Simulation summary

1. cubic perovskite strontium cobaltite (space group Pm-3m): PET-OMat-S (machine-learned potential) mean atomic volume 11.5 A^3/atom [expt.: volume = 11.23 Å³/atom (diffraction)]